{"formula": "orthorhombic Ru3Ir intermetallic", "sg": "No. 25", "case": "under biaxial strain of +1.5% in the (010) plane", "xc": "PET-MAD-S 1.6 (machine-learned potential)", "energy relative to the unstrained structure [meV atom⁻¹]": 10.17, "mean in-plane normal stress in the tension-positive convention [GPa]": 7.745}
{"formula": "orthorhombic Pb2ZrSnO6 (lead zirconium tin oxide)", "sg": "No. 25", "case": "+0.75% axial strain in the [100] direction", "xc": "mBJ", "calculated minimum direct energy gap [eV]": 3.731}
{"formula": "monoclinic ordered Hf0.8Ti0.2N", "sg": "No. 12", "case": "applied [010]–[001] shear of +1.5%", "xc": "PBEsol", "density of electronic states g(E) within roughly 0.2 eV on either side of the Fermi level [states/eV per atom]": 0.351, "energy relative to the unstrained structure [meV atom⁻¹]": 1.665, "τ [GPa]": 3.214}
{"formula": "monoclinic InGa5N6 (indium gallium nitride)", "sg": "No. 8", "xc": "HSE06@PBE", "calculated minimum direct energy gap [eV]": 2.482}
{"formula": "tetragonal Ba2BiTaO6 (barium bismuth tantalum oxide)", "sg": "No. 123", "xc": "PBEsol", "density of electronic states g(E) within roughly 0.2 eV on either side of the Fermi level [states/eV per atom]": 0.105}
{"formula": "monoclinic ordered Sc0.6Ga0.4N", "sg": "No. 12", "case": "-2.25% biaxial strain parallel to (001), zero out-of-plane strain", "xc": "PBEsol", "calculated band gap E_g [eV]": 1.00}
{"formula": "tetragonal ordered Ge0.25Si0.75", "sg": "No. 115", "case": "under biaxial strain of +2% in the (100) plane", "observed": "Ge0.25Si0.75 (diamond-type random alloy, Fd-3m): highest zone-centre phonon = 502 cm⁻¹ (film, 300 K, Raman scattering)", "xc": "PET-MAD-S 1.6 (machine-learned potential)", "remark": "without LO-TO splitting", "highest phonon wavenumber at q = 0 (without LO–TO splitting) [1/cm]": 480}
{"formula": "beta-K2CO3", "sg": "No. 15", "case": "+0.5% axial strain in the [010] direction", "xc": "r2SCAN", "largest O–ligand distance in the first coordination shell [Å]": 1.297, "mean ε_trans [%]": -0.189}
{"formula": "Sc5GaN6", "sg": "C2/m", "xc": "PBEsol", "remark": "doubtful: the gap is so narrow that the bands may be inverted", "effective mass of electrons [m₀]": 0.25}
{"formula": "K3ClI2", "sg": "P-3m1", "case": "+2.4% biaxial strain in the (11-20) plane, other dimensions held", "xc": "PBEsol", "minimum optical phonon frequency ω_min at the Γ point (imaginary modes negative) [1/cm]": 38.11, "ε_∞ (isotropic average)": 2.741, "directionally averaged long-wavelength refractive index": 1.656}
{"formula": "rhombohedral NaAsF6", "sg": "No. 148", "xc": "r2SCAN+rVV10+SOC", "calculated band gap E_g [eV]": 6.26}
{"formula": "orthorhombic AlB3N4", "sg": "No. 38", "case": "at p = 1.5 GPa", "xc": "GFN1-xTB (tight binding)", "remark": "doubtful: it relaxed to a cell whose proportions differ from the given one's by over 8%", "effective mass of electrons [m₀]": 1.21}
{"formula": "rhombohedral ReSSe", "sg": "No. 160", "xc": "PBE+D3(BJ)", "density of electronic states g(E) within roughly 0.2 eV on either side of the Fermi level [states/eV per atom]": 0.709, "average electron speed at the Fermi level [10⁵ m/s]": 3.434}
{"formula": "trigonal SnHfS4 (tin hafnium sulfide)", "sg": "No. 156", "case": "lattice parameters set to SnPtS4 values", "xc": "rVV10", "direction-averaged hole mass m_h (harmonic mean) [m₀]": 0.510}
{"formula": "rhombohedral Sc3HfCu8 intermetallic", "sg": "No. 160", "xc": "PET-OMat-S (machine-learned potential)", "cell volume per atom [Å³ per atom]": 15.0}
{"formula": "cubic LiPbI3 (lithium lead iodide)", "sg": "No. 221", "xc": "PBE", "effective mass of electrons [m₀]": 0.17}
{"formula": "D022 TaAl3", "observed": "a = 3.84 Å (tI8), density = 7.02 g/cm³ (298 K)", "xc": "PBE", "cell parameter a [Å]": 3.861, "cell length c [Å]": 8.573, "crystallographic density D_x [g/cm³]": 6.804, "mean NN distance [Å]": 2.730, "shortest bond length from Al to its first coordination sphere [Å]": 2.730, "largest Al–ligand distance in the first coordination shell [Å]": 2.885}
{"formula": "anatase (TiO2)", "case": "under biaxial strain of -1% in the (001) plane", "xc": "PET-OMat-S (machine-learned potential)", "energy relative to the unstrained structure [meV atom⁻¹]": 2.050, "mean in-plane normal stress in the tension-positive convention [GPa]": -2.727}
{"formula": "orthorhombic In2O2ClBr", "sg": "No. 25", "xc": "GW (G0W0 from PBE)", "calculated minimum direct energy gap [eV]": 3.874}
{"formula": "rhombohedral Bi2RuFeO6 (bismuth ruthenium iron oxide)", "sg": "No. 146", "xc": "PET-OMat-S (machine-learned potential)", "bulk modulus B [GPa]": 104}
{"formula": "orthorhombic Co2Ni5 intermetallic", "sg": "No. 71", "xc": "PET-OMat-S (machine-learned potential)", "remark": "without LO-TO splitting", "highest phonon wavenumber at q = 0 (without LO–TO splitting) [1/cm]": 277}
{"formula": "MoSe2 (molybdenum selenide)", "case": "2D slab, in-plane strain: +0.5%, biaxial", "xc": "PBE", "calculated minimum direct energy gap [eV]": 1.408}
{"formula": "RuBr3", "case": "sheet", "xc": "HSEsol", "calculated band gap E_g [eV]": 1.14}
{"formula": "WS3", "sg": "P6/mmm", "case": "at 1 GPa", "xc": "GFN1-xTB (tight binding)", "density of electronic states g(E) within roughly 0.4 eV on either side of the Fermi level [states/eV per atom]": 0.300}
{"formula": "Fe3Co2Pd", "sg": "P-3m1", "xc": "SevenNet-0 (machine-learned potential)", "minimum optical phonon frequency ω_min at the Γ point (imaginary modes negative) [1/cm]": 70.41}
{"formula": "hexagonal Hf2Ni12P7 (hafnium nickel phosphide)", "sg": "No. 174", "xc": "PBE", "cell parameter a [Å]": 8.984, "cell length c [Å]": 3.569}
{"formula": "monoclinic V3S4 (vanadium sulfide)", "sg": "No. 12", "case": "FM", "xc": "PBE", "magnetization M [μB/atom]": 0.28}
{"formula": "monoclinic LiCuO2 (lithium copper oxide)", "sg": "No. 12", "xc": "PBEsol", "remark": "without LO-TO splitting", "highest phonon wavenumber at q = 0 (without LO–TO splitting) [1/cm]": 642}
{"formula": "tetragonal BaMnPAs", "sg": "No. 139", "case": "at p = 1 GPa", "xc": "PBEsol", "highest spin moment of any atom [Bohr magnetons]": 2.726}
{"formula": "BaSr2Ti2SnO9", "sg": "P3m1", "case": "+3% biaxial strain in the (11-20) plane", "xc": "rigid-ion Morse (force field)", "energy relative to the unstrained structure [meV atom⁻¹]": 22.23, "mean in-plane normal stress in the tension-positive convention [GPa]": 8.890}
{"formula": "orthorhombic RuCo intermetallic", "sg": "No. 65", "xc": "PBE", "cell volume per atom [Å³ per atom]": 12.9}
{"formula": "hexagonal V2W3N5 (vanadium tungsten nitride)", "sg": "No. 187", "case": "+2.4% axial strain in the [0001] direction", "xc": "PET-MAD-S 1.6 (machine-learned potential)", "energy relative to the unstrained structure [meV atom⁻¹]": 10.01, "σ_uniaxial (tensile > 0) [GPa]": 14.23}